{"formula": "spinel CdCr2Se4", "sg": "Fd-3m", "lab value": "volume = 22.12 Å³/atom (diffraction)", "xc": "r²SCAN", "atomic volume [A^3/atom]": 23}
{"formula": "Li4Ag5CuCd4In10S24", "sg": "P-4", "case": "neutral Ag vacancy, Ag-rich", "xc": "r2SCAN+rVV10", "defect formation enthalpy ΔHf [eV]": 1.0}
{"formula": "Al₂CuO₄", "sg": "I4₁/amd, tetragonal", "xc": "r2SCAN+U", "B0 [GPa]": 206}
{"formula": "As₂S₃(3 2 1) slab", "sg": "Ia3̄, cubic", "xc": "r2SCAN+rVV10", "surface energy [J/m^2]": 0.4}
{"formula": "MgSr₄Te₅", "sg": "I4, tetragonal", "xc": "r²SCAN", "magnetic moment [μB/atom]": 0.0}
{"formula": "Si₅O₄N₄", "sg": "Pmc2₁, orthorhombic", "xc": "r²SCAN", "B0 [GPa]": 155}
{"formula": "Ga₅O₈H", "sg": "P6₃mc, hexagonal", "xc": "HSE", "calculated band gap [eV]": 4.4}
{"formula": "AlRh₂Fe₃(1 0 2) slab", "sg": "P4/mmm, tetragonal", "xc": "r²SCAN", "E_vac − EF [eV]": 4.4}
{"formula": "AlGa₃Ba₁₂Te₂O₂₄", "sg": "Cmmm, orthorhombic", "xc": "r2SCAN+rVV10", "atomic volume [A^3/atom]": 15}
{"formula": "Hf₂Sc₄N₅(1 0 1̄) slab", "sg": "C2/m, monoclinic", "xc": "r²SCAN", "surface energy [J/m^2]": 1.6}
{"formula": "Pd₆Ac₂Si", "sg": "R3̄m, rhombohedral", "xc": "r²SCAN", "B0 [GPa]": 115}
{"formula": "SrBa₃C₆", "sg": "P1̄, triclinic", "xc": "HSE", "calculated min. direct gap [eV]": 1.00, "calculated band gap in the presence of spin-orbit coupling [eV]": 0.99}
{"formula": "WV₂Si(0 0 1) slab", "sg": "P4₂/mmc, tetragonal", "xc": "r²SCAN", "r2SCAN molecular adsorption energy of CH₄ [eV]": -0.26}
{"formula": "Nb₂La₅O₁₂", "sg": "C2/m, monoclinic", "xc": "r²SCAN", "calculated density [g/cm^3]": 5.99, "energy above the lowest-energy combination of other phases [meV/atom]": 13, "E_coh [eV per atom]": 7.03}
{"formula": "Ti₉S₂₈", "sg": "P321, trigonal", "xc": "r2SCAN+rVV10", "shear elastic modulus [GPa]": 19, "E-modulus [GPa]": 50}
{"formula": "TiPtO₄", "sg": "Cmmm, orthorhombic", "xc": "r²SCAN", "magnetic moment [μB/atom]": 0.0}